Computed values

Experimentally, LuTaO4 (P2/c) has a volume of 11.92 Å³/atom (diffraction). DFT-r2SCAN gives LuTaO4 (space group I41/amd) a mean atomic volume of 14.2 Å^3/atom.
DFT-PBE gives Al1 In1 N1 Sb1 (space group R3m, no. 160) a mean atomic volume of 22.3 Å^3/atom.
DFT-r2SCAN gives LaIr3 (space group R-3m) a mean atomic volume of 18.6 Å^3/atom.
DFT-PBEsol predicts that Cl8 Cs4 Hg1 Zn1 (space group Pm, no. 6) has a mean atomic volume of 33.9 Å^3/atom.